Calculated properties

With r²SCAN, we obtain for hcp Ru (P63/mmc) (-1.5% uniaxial strain along [0001]) an average DOS within approximately ±0.2 eV of the Fermi level of 0.759 states/eV per atom, an avg. Fermi velocity vF of 6.824 10⁵ m/s and a uniaxial stress σ (positive in tension) of -8.811 GPa.

With r²SCAN, we obtain for the cesium lanthanum scandium sulfide Cs3LaSc2S6 (Cm) a static dielectric constant of 14.2.

Calculations on Ga3AlP3N (Pmm2) with HSEsol yield a volume per atom of 17.2 A^3/atom.

Calculations on the lanthanum zirconium nitride LaZr2N3 (I4/mmm) with r²SCAN yield a volumetric mass density of 7.099 g/cm^3, an average nearest-neighbor distance of 2.253 angstrom, an a of 3.439 angstrom, a length of lattice vector c of 14.37 angstrom and an avg. NN distance at the La site (6 neighbors) of 2.477 angstrom.

With AM05, we obtain for ZrVAg intermetallic (P4/nmm) a theoretical energy band gap of 0.00 eV.

With PBEsol, we obtain for K3Sc3Se2STe3 (Cm) (remark: doubtful) a me* of 0.62 m_0.

Calculations on the barium rhodium arsenide BaRh2As (R-3m) with PBEsol yield a C13 of 39.32 GPa, a C33 of 103.2 GPa, a C44 of 8.65 GPa, a direction-averaged ωp of 3.742 eV, an unscreened plasma energy in the basal plane of 4.269 eV and a Drude ħω_p (c-axis component) of 2.357 eV.

Calculations on the lithium cadmium tin selenide Li2CdSnSe4 (I-42m) with PBEsol yield a volume per atom of 25.5 A^3/atom. When Li2CdSnSe4 (Pna21) is measured, the volume is 25.80 Å³/atom (293 K, diffraction).